r²SCAN+D3(BJ) gives As4Se7 [P-1] (remark: without LO-TO splitting) a highest phonon wavenumber at q = 0 (without LO–TO splitting) of 275 cm-1.
SevenNet-l3i5 (machine-learned potential) gives orthorhombic GaLa₂Sn [Amm2] (remark: without LO-TO splitting) a highest phonon wavenumber at q = 0 (without LO–TO splitting) of 136 cm-1.
vdW-DF3-opt1 predicts that tetragonal HfTe [I4₁md] (remark: without LO-TO splitting) has a highest phonon wavenumber at q = 0 (without LO–TO splitting) of 184 cm-1.
AM05 predicts that trigonal Bi₂O₂S (bismuth oxysulfide) [P3̄m1] (biaxially strained by +2% in the (0001) plane) (remark: without LO-TO splitting) has a highest phonon wavenumber at q = 0 (without LO–TO splitting) of 389 cm-1.
rev-vdW-DF2 gives α-oxygen [C2/m] (pressurized to 4.5 GPa) (remark: without LO-TO splitting) a highest phonon wavenumber at q = 0 (without LO–TO splitting) of 1565 cm-1.
r²SCAN gives rhombohedral F₂HfTe [R3m] (remark: without LO-TO splitting) a highest phonon wavenumber at q = 0 (without LO–TO splitting) of 496 cm-1.
GGA-PBEsol gives orthorhombic Au₂MoTa [Cmmm] (remark: without LO-TO splitting) a highest phonon wavenumber at q = 0 (without LO–TO splitting) of 193 cm-1.
r²SCAN+D3(BJ) gives Hf2SnSe6 [P-3m1] (+1% biaxial strain in the (0001) plane) (remark: without LO-TO splitting) a highest phonon wavenumber at q = 0 (without LO–TO splitting) of 261 cm-1.
Stillinger-Weber (force field) gives tetragonal Hg₂SeTe₃Zn₂ [P4̄m2] (remark: without LO-TO splitting) a highest phonon wavenumber at q = 0 (without LO–TO splitting) of 299 cm-1.
GGA-PBEsol predicts that Hg2SeTe [I-42d] (remark: without LO-TO splitting) has a highest phonon wavenumber at q = 0 (without LO–TO splitting) of 166 cm-1.
HSE06+D3(BJ) predicts that 2H-tantalum disulfide [P6₃/mmc] (biaxially strained by -3% in the (0001) plane) (remark: without LO-TO splitting) has a highest phonon wavenumber at q = 0 (without LO–TO splitting) of 440 cm-1. In the lab, unstrained TaS2 (2H, P63/mmc) shows a highest zone-centre phonon of 404 cm⁻¹ (single crystal, 300 K, Raman spectroscopy).
rVV10 predicts that AgCN [R3m] (remark: without LO-TO splitting) has a highest phonon wavenumber at q = 0 (without LO–TO splitting) of 2156 cm-1. Measurements on it find a highest zone-centre phonon of 2164 cm⁻¹ (powder, infrared spectroscopy).
vdW-DF3-opt2 predicts that rhombohedral selenium [R3̄] (pressurized to 8 GPa) (remark: without LO-TO splitting) has a highest phonon wavenumber at q = 0 (without LO–TO splitting) of 196 cm-1. When Se (trigonal selenium, P3121) at ambient pressure is measured, the highest zone-centre phonon is 237 cm⁻¹ (single crystal, A1, Raman).
SevenNet-l3i5 (machine-learned potential) predicts that 15R-silicon carbide (uniaxial [112̄0] strain of +1.6%) (remark: without LO-TO splitting) has a highest phonon wavenumber at q = 0 (without LO–TO splitting) of 893 cm-1. Experiment gives unstrained SiC (15R, R3m) a highest zone-centre phonon of 965 cm⁻¹ (Raman).
DFT-LDA gives Pb3SnSeTe3 [P4/mmm] (remark: without LO-TO splitting) a highest phonon wavenumber at q = 0 (without LO–TO splitting) of 121 cm-1.
MACE-MPA-0 (machine-learned potential) predicts that tetragonal AgNO₄Zn [I4̄] (remark: without LO-TO splitting) has a highest phonon wavenumber at q = 0 (without LO–TO splitting) of 762 cm-1.
r²SCAN gives monoclinic AgCNS (strained +4.5% in shear between [010] and [100]) (remark: doubtful: it relaxed to a cell whose proportions differ from the given one's by over 8%; without LO-TO splitting) a highest phonon wavenumber at q = 0 (without LO–TO splitting) of 2186 cm-1. When unstrained AgCNS (C2/c) is measured, the highest zone-centre phonon is 2150 cm⁻¹ (powder, Raman).
PET-OMat-S+D3(BJ) (machine-learned potential) gives Cd2Zn3SSe4 [R3m] (-4.5% biaxial strain in the (11-20) plane, other dimensions held) (remark: without LO-TO splitting) a highest phonon wavenumber at q = 0 (without LO–TO splitting) of 355 cm-1.
HSE gives MgCuAl4 [C2/m] (remark: without LO-TO splitting) a highest phonon wavenumber at q = 0 (without LO–TO splitting) of 344 cm-1.
DFT-LDA predicts that chalcopyrite zinc tin phosphide (remark: without LO-TO splitting) has a highest phonon wavenumber at q = 0 (without LO–TO splitting) of 361 cm-1.
GGA-PBEsol gives rhombohedral Mg₂Pb₂S₃Se [R3̄m] (using the Pb₂Cd₂S₃Se cell parameters) (remark: without LO-TO splitting) a highest phonon wavenumber at q = 0 (without LO–TO splitting) of 303 cm-1.
GGA-PBEsol gives hexagonal SiSe₂ (silicon diselenide) [P6₃22] (remark: without LO-TO splitting) a highest phonon wavenumber at q = 0 (without LO–TO splitting) of 431 cm-1. In the lab, SiSe2 (bulk chain structure of edge-sharing tetrahedra, Ibam) shows a highest zone-centre phonon of 515 cm⁻¹ (Raman).
HSE gives tetragonal AlAsIn₄P₄ [I4̄m2] (remark: without LO-TO splitting) a highest phonon wavenumber at q = 0 (without LO–TO splitting) of 413 cm-1.
r²SCAN gives Zr7Cr [Cmmm] (remark: without LO-TO splitting) a highest phonon wavenumber at q = 0 (without LO–TO splitting) of 210 cm-1.